DFT results

PBEsol predicts that Mo4GaC2As (space group P-6m2) has a lowest optical-branch frequency at the BZ center (negative for an imaginary mode) of 64.81 1/cm, a basal-plane resistivity due to electron-phonon scattering at 300 K of 33.92 uOhm cm, a c-axis electron-phonon resistivity at 300 K of 99.49 uOhm cm, a λ of 1.004 and an electron mean free path at 300 K of 2.263 nm.
HISS+SOC predicts that Mg4SnSe2Te3 (space group R3m) (-1% biaxial strain in the (0001) plane) has a calculated minimum direct energy gap of 1.799 eV, an energy difference ΔE with respect to the unstrained lattice of 1.647 meV atom⁻¹ and a mean in-plane normal stress in the tension-positive convention of -1.071 GPa.
HSE12s predicts that TiAs (space group P-6m2) (-2% equibiaxial strain in (0001)) has a calculated electronic band gap of 0.00 eV. In experiments on unstrained TiAs (P63/mmc), the band gap is 0 eV (metallic, no gap).
LDA predicts that 4H-ZnS (space group P63mc) (+0.5% uniaxial strain along [0001]) has a calculated electronic band gap of 2.17 eV. Measurements on unstrained ZnS (4H, P63mc) find a band gap of 3.85 eV.
PBEsol gives Ti4C3 (space group R3m) (remark: doubtful) a basal-plane resistivity due to electron-phonon scattering at 300 K of 66.11 uOhm cm, a c-axis electron-phonon resistivity at 300 K of 477.3 uOhm cm, a λ of 1.212 and an electron mean free path at 300 K of 7.152 nm.
PBEsol gives CrB-type ZrAl (space group Cmcm) a volume per atom of 19.2 Å3/atom.
PET-OMAD-S (machine-learned potential) predicts that Ga2Al2P3As (space group P3m1) (remark: without LO-TO splitting) has a maximum zone-center phonon frequency (no LO-TO splitting) of 433 1/cm.
r2SCAN+SOC gives SrZrF6 (space group Fm-3m) a volume per atom of 21.8 Å3/atom.
SevenNet-l3i5 (machine-learned potential) predicts that Rh2AgCu3 (space group P4/mmm) (remark: doubtful: it relaxed to a cell whose proportions differ from the given one's by over 8%) has a bulk modulus of 162 GPa.
rVV10 predicts that CaZnAsCl (space group R-3m) has a formation energy per atom of -1.38 eV atom⁻¹.
PBEsol+DMFT gives Ti4S5O (space group C2) a largest long-lived d-shell local moment in the paramagnetic state of 0.210 μB, a max. d-shell μ_inst of 1.496 μB and a quasiparticle mass enhancement of 1.318.
LDA predicts that CaSeO4 (space group I41/a) has a volume per atom of 11.7 Å3/atom.
SCAN predicts that TaPt (space group Cmcm) has a density of states within about 0.2 eV of the Fermi energy of 0.766 states/eV per atom and an average Fermi velocity of 3.364 10⁵ m/s.
rMGGAC gives MgAs2O6 (space group P-31m) (uniaxial strain ε = -0.8% along [11-20]) a calculated electronic band gap of 4.66 eV.
HISS predicts that Sn2HfS2Se4 (space group P3m1) has a calculated electronic band gap of 1.45 eV.
r2SCAN-L predicts that Ti2CuNi3Al2 (space group P-4m2) has a formation energy per atom of -0.55 eV atom⁻¹.
WC gives Hf2ZrTiN4 (space group P3m1) (remark: doubtful: it includes the strain energy of another functional's geometry) a formation energy per atom of -1.85 eV atom⁻¹.
LDA predicts that C2HgN2S2 (space group C2/m) has a lowest optical-branch frequency at the BZ center (negative for an imaginary mode) of 25.42 1/cm.
PBEsol gives KRhSe2 (space group P-3m1) (remark: doubtful) a mean clamped-ion dielectric constant of 12.02, a lattice thermal conductivity at 300 K, averaged over x, y and z of 6.966 W m-1 K-1, a phonon thermal conductivity κ_ph in the plane normal to c at 300 K of 9.297 W m-1 K-1, a lattice thermal conductivity in the c direction at 300 K of 2.303 W m-1 K-1, an average lattice thermal conductivity of the isotopically pure crystal at 300 K of 7.136 W m-1 K-1 and a directionally averaged long-wavelength refractive index of 3.467.
r2SCAN predicts that Ba4SiGeO4Se4 (space group Pm) has a d_avg (O site to first-shell neighbours) of 1.704 Å.
PBEsol predicts that BeZnS2 (space group P3m1) has a static dielectric constant of 8.1.
PBEsol predicts that Sc5In (space group P-62m) has a calculated density of 4.098 g/cm³, a nearest-neighbor distance averaged over all atoms of 3.129 Å, an a of 5.583 Å, a c lattice constant of 5.097 Å and a ⟨d⟩ from the Sc site to its 12 NNs of 3.194 Å.
r2SCAN predicts that SrIrGe3 (space group Fmm2) has an a of 6.323 Å, a unit-cell parameter b of 6.335 Å, a c lattice constant of 10.11 Å, a calculated density of 8.164 g/cm³, a nearest-neighbor distance averaged over all atoms of 2.608 Å and an average distance from Ir to its 5 nearest neighbors of 2.459 Å.
PBEsol gives full-Heusler MnCo2Al (-1.2% equibiaxial strain in (111)) a density of states within about 0.2 eV of the Fermi energy of 0.497 states/eV per atom, an average Fermi velocity of 1.643 10⁵ m/s, a spin polarisation in the vicinity of the Fermi level of 88.19 %, a largest atomic spin magnetic moment of 2.557 μB, an energy difference ΔE with respect to the unstrained lattice of 5.035 meV atom⁻¹ and a mean in-plane normal stress in the tension-positive convention of -6.222 GPa.
PBEsol gives MgSiP2O8 (space group C2/m) (remark: without LO-TO splitting) a maximum zone-center phonon frequency (no LO-TO splitting) of 1228 1/cm.
r2SCAN predicts that HfSi (space group Cmcm) has a calculated density of 10.17 g/cm³, a nearest-neighbor distance averaged over all atoms of 2.558 Å, an a of 3.697 Å, a unit-cell parameter b of 9.797 Å, a c lattice constant of 3.726 Å and a ⟨d⟩ from the Hf site to its 7 NNs of 2.753 Å. In the lab, HfSi (FeB type, Pnma) shows a density of 10.27 g/cm³.
PBEsol gives GeSn5C2 (space group P3m1) a density of states within about 0.2 eV of the Fermi energy of 0.364 states/eV per atom.
SevenNet-0 (machine-learned potential) gives ZnGaAl (space group F-43m) a bulk modulus of 60 GPa.
PBEsol predicts that ScRhAu2 (space group P4/mmm) has a volume per atom of 16.2 Å3/atom.
PBEsol gives InGaAl3N5 (space group Imm2) (remark: doubtful) an orientationally averaged effective hole mass (harmonic average) of 0.561 m_e.
HSE06 predicts that BaY2O4 (space group Fd-3m) has a calculated electronic band gap of 4.84 eV.
HSE06 gives MnFeIn2 (space group Fm-3m) a volume per atom of 18.9 Å3/atom.